Crystal	Symmetry	experiment	Method	Remark	Result
Mo5CoB4	P4/m	-	DFT (PBE)	-	bulk modulus B0 298 GPa
LiHfZrN3	R-3m, rhombohedral	-	DFT (r2SCAN)	-	calculated minimum vertical gap between the valence and conduction bands 2.02 eV
Li3F5	P42/m	-	DFT (PBE)	-	ρ 2.28 g cm⁻³; energy relative to the most stable decomposition products 39 meV atom⁻¹; cohesion energy 3.50 eV per atom
LaRhSb	P63/mmc	-	DFT (r2SCAN)	-	ρ 8.03 g cm⁻³; energy relative to the most stable decomposition products 24 meV atom⁻¹; cohesion energy 5.05 eV per atom; density of states at the Fermi level 0.85 per eV per atom
1T-tantalum carbosulfide	-	-	DFT (PBE)	-	net magnetic moment μ 0.00 Bohr magnetons per atom
LiPbF3	P4mm	-	hybrid DFT (HSE06)	-	calculated minimum vertical gap between the valence and conduction bands 5.46 eV
La2GdO4Cl	P4/mmm, tetragonal	-	r2SCAN+rVV10	-	maximum local moment m_max 6.90 Bohr magnetons; μ0M 0.00 T; FM stabilisation energy against the most favourable competing order 0.0 meV per magnetic atom
Ti3Pt3Al2	P63/mcm, hexagonal	-	DFT (r2SCAN)	-	atomic volume 15.8 Å^3/atom
lithium manganese orthosilicate	P1, triclinic	-	r2SCAN+U	-	E_f -2.61 eV per atom
Rb2PdH2	I4/mmm, tetragonal	-	DFT (r2SCAN)	-	ρ 3.92 g cm⁻³; energy relative to the most stable decomposition products -21 meV atom⁻¹; cohesion energy 2.34 eV per atom
dysprosium(III) iodide	P-31m, trigonal	-	hybrid DFT (HSE06)	4f levels left out	calculated minimum vertical gap between the valence and conduction bands 3.76 eV
RbBe2F5	P321, trigonal	RbBe2F5 (P1): volume 14.31 Å³/atom (diffraction)	DFT (r2SCAN)	-	atomic volume 14.4 Å^3/atom
LaMnN2	Pmmn, orthorhombic	-	DFT (r2SCAN)	-	calculated energy band gap 0.47 eV
K4CrAgAs3	P21/m, monoclinic	-	r2SCAN+rVV10	-	E_f -0.46 eV per atom
Li3B3N4	Pbcm	-	r2SCANh	-	E_f -1.02 eV per atom
PaUTc2	Fm-3m	-	DFT (r2SCAN)	-	maximum local moment m_max 1.81 Bohr magnetons; magnitude of the spin polarisation P at the Fermi energy 42 %